Calculated properties

[r2SCAN] kotulskite (PdTe): mean atomic volume = 21.7 Å³/atom [expt.: volume 21.17 Å³/atom (diffraction)]
[AM05] Zr2GeTiO8 (space group I-4): mean atomic volume = 10.5 Å³/atom
[r2SCAN] ordered In0.5Ga0.5S (space group P21/m), +2.4% equibiaxial strain in (010): mean atomic volume = 29.6 Å³/atom
[MS-B86bl] BaMg2SbBi (space group P3m1): mean atomic volume = 34.0 Å³/atom
[PBEsol] Ba3BPO3 (space group P63/mmc): mean atomic volume = 21.6 Å³/atom [expt.: volume 22.13 Å³/atom (diffraction)]
[r2SCAN+rVV10] Al2Tl2SeTe3 (space group P3m1): mean atomic volume = 32.0 Å³/atom
[AM05] WVSi2C4 (space group P3m1): mean atomic volume = 11.0 Å³/atom
[HSE12s] indium antimonide InSb (space group Cmcm), +3.6% equibiaxial strain in (010): mean atomic volume = 29.8 Å³/atom [expt.: unstrained InSb (F-43m): volume 33.98 Å³/atom (diffraction)]
[LDA] Rb2TeBr3Cl3 (space group Cm): mean atomic volume = 29.8 Å³/atom
[HSE12+SOC] moncheite (PtTe2), uniaxial [11-20] strain of -0.5%: mean atomic volume = 25.9 Å³/atom [expt.: unstrained PtTe2 (P-3m1): volume 24.43 Å³/atom (diffraction)]
[r2SCAN] Al6P2As3Sb (space group P-4m2): mean atomic volume = 23.1 Å³/atom
[PET-OMat-S (machine-learned potential)] magnesium zinc telluride MgZn5Te6 (space group P3m1): mean atomic volume = 30.4 Å³/atom
[r2SCAN-L] Heusler NbRu2Ga (space group Fm-3m): mean atomic volume = 14.8 Å³/atom
[BEEF-vdW] intermetallic Sr2Mg5Ga3 (space group Amm2): mean atomic volume = 26.1 Å³/atom
[rVV10] Bi3S3O2 (space group I4/mmm), +2.4% equibiaxial strain in (001): mean atomic volume = 22.2 Å³/atom [expt.: unstrained Bi3S3O2 (I4/mmm): volume 20.31 Å³/atom (diffraction)]
[rev-vdW-DF2] L12 SnPt3 (space group Pm-3m), +2% equibiaxial strain in (001): mean atomic volume = 17.1 Å³/atom [expt.: unstrained SnPt3 (Pm-3m): volume 16.00 Å³/atom (diffraction)]